DFT results

We ran GGA-PBEsol on Li6AsO5Cl [F-43m] and found that its volume per atom is 11.4 Å3/atom. When In2PAs [P-4m2] (+3% uniaxial strain along [001]) is calculated with LDA, the volume per atom is 26.5 Å3/atom. When Sr2TiMnO6 [P4/mmm] (P4/mmm order with 67% unlike pairs) is calculated with LDA, the volume per atom is 11.0 Å3/atom. When MgZnO2 [Pmn21] (-3% uniaxial strain along [010]) is calculated with MACE-MPA-0 (machine-learned potential), the volume per atom is 12.1 Å3/atom. When Eu2YMn [Pnma] is calculated with PBE+U, the volume per atom is 33.0 Å3/atom. When Mn2Fe2CoNi3 [P4mm] (-1.5% biaxial strain in the (001) plane) is calculated with MEAM (force field), the volume per atom is 11.4 Å3/atom. When Zn2ScAl3O8 [R-3m] (+1.6% biaxial strain in the (0001) plane) is calculated with rigid-ion Morse (force field), the volume per atom is 10.2 Å3/atom. When HfWTi2O8 [C222] is calculated with GGA-PBEsol, the volume per atom is 12.4 Å3/atom. When RbBiO2 [R-3m] is calculated with GGA-PBEsol, the volume per atom is 18.3 Å3/atom. When RuCoNi2Si8 [P2/m] (at 5 GPa) is calculated with GFN1-xTB (tight binding), the volume per atom is 14.4 Å3/atom. We ran vdW-DF-cx on ZrSi [F-43m] and found that its volume per atom is 27.5 Å3/atom. As measured, ZrSi (Cmcm) has a volume of 17.49 Å³/atom (diffraction). When CaLa2SnO6 [P21/c] is calculated with GGA-PBEsol, the volume per atom is 14.2 Å3/atom. When Zr3SiO8 [Immm] is calculated with revPBE, the volume per atom is 11.9 Å3/atom. When α-CdSO4 (-3% uniaxial strain along [001]) is calculated with GGA-PBE, the volume per atom is 12.8 Å3/atom. Experimentally, unstrained CdSO4 (Pmn21) has a volume of 12.12 Å³/atom (diffraction). We ran AM05 on InGaN2 [P3m1] (+3% biaxial strain in the (11-20) plane) and found that its volume per atom is 14.2 Å3/atom. We ran r²SCAN on TiAl3 [Pmm2] and found that its volume per atom is 16.0 Å3/atom. We ran MACE-MPA-0 (machine-learned potential) on Sc6MgCdC2 [Fm-3m] and found that its volume per atom is 19.0 Å3/atom. We ran GGA-PBE on MnFe2Pt3 [P2/m] and found that its volume per atom is 14.3 Å3/atom. When MoSi2-type Au2Al [I4/mmm] (-3% uniaxial strain along [001]) is calculated with PBE+D3(BJ), the volume per atom is 16.1 Å3/atom. When HfTiGeSi3 [C2] (+1% uniaxial strain along [100]) is calculated with PET-OMAD-S (machine-learned potential), the volume per atom is 15.4 Å3/atom. We ran PET-OMat-S (machine-learned potential) on NiFe [P4mm] and found that its volume per atom is 11.2 Å3/atom. When NiFe (P4/mmm) is measured, the volume is 11.49 Å³/atom (diffraction). We ran GGA-PBE on TaVO5 [P21/m] and found that its volume per atom is 13.1 Å3/atom. As measured, TaVO5 (Pnma) has a volume of 16.19 Å³/atom (diffraction). When IrPt2TiSi4 [Pm] is calculated with GGA-PBE, the volume per atom is 15.3 Å3/atom. When In2AlAs2Sb [Imm2] (+2% uniaxial strain along [001]) is calculated with LDA, the volume per atom is 27.9 Å3/atom.